Simulation summary

ordered inverse spinel magnesium orthotitanate by r²SCAN → bulk modulus 160 GPa; vs observed: Mg2TiO4 (alloy, Fd-3m): bulk modulus 175 GPa (synchrotron XRD in diamond-anvil cell to 14.9 GPa)